- Ti3C2Ge (P6_3/mmc): PBEsol (remark: doubtful: the average over energy may be far from the value at the Fermi level itself, and can even change the other way) DOS near E_F (about ±0.4 eV) 0.309 states/eV per atom
- ordered TiTa0.5Nb0.5N2 (R3m), biaxial ε_∥ = -1.6%, (0001) plane: PBEsol mean atomic volume 9.8 Å3/atom
- BaSi6N8 (Imm2): HSE06@PBE theoretical E_g (direct) 4.955 eV
- ordered Mg0.5Zn0.5O (R3m), biaxial ε_∥ = -1.2%, (0001) plane: PBEsol lattice parameter along the a axis 3.196 Å, lattice constant c 15.85 Å, crystal density 4.325 g/cm3, average nearest-neighbor distance ⟨d_NN⟩ 1.960 Å, shortest Mg–neighbor distance in the first coordination shell 1.952 Å, maximum first-shell Mg–neighbour separation r_max 1.971 Å
- Ni3CoHf2Si4 (C222), biaxial ε_∥ = -1.5%, (100) plane: SevenNet-l3i5 (machine-learned potential) energy difference ΔE with respect to the unstrained lattice 5.288 meV/atom, mean in-plane normal stress in the tension-positive convention -4.124 GPa
- GeSi2 (P-3m1): HSE06@PBE theoretical E_g (direct) 1.882 eV
- VW2Ti3N6 (Amm2), at p = 6 GPa: LDA mean atomic volume 9.0 Å3/atom
- FeB-type zirconium monosilicide: MACE-MPA-0 (machine-learned potential) mean atomic volume 17.6 Å3/atom; vs experimental value: volume = 17.41 Å³/atom (diffraction)
- CoFeB2 (P2_1/m): PW91 (remark: doubtful: it includes the strain energy of another functional's geometry) E_f -0.37 eV atom⁻¹
- IrFe2NiO6 (P-1): PBE+U net magnetic moment μ 0.10 μB per atom
- ordered ZnS0.5Te0.5 (P3m1), at p = 1 GPa: Stillinger-Weber (force field) (remark: without LO-TO splitting) maximum zone-center phonon frequency (no LO-TO splitting) 424 cm⁻¹
- cubic perovskite potassium magnesium trifluoride (Pm-3m), biaxial ε_∥ = +1%, (110) plane: RPBE mean atomic volume 14.3 Å3/atom; vs experimental value: unstrained KMgF3 (Pm-3m): volume = 12.70 Å³/atom (diffraction)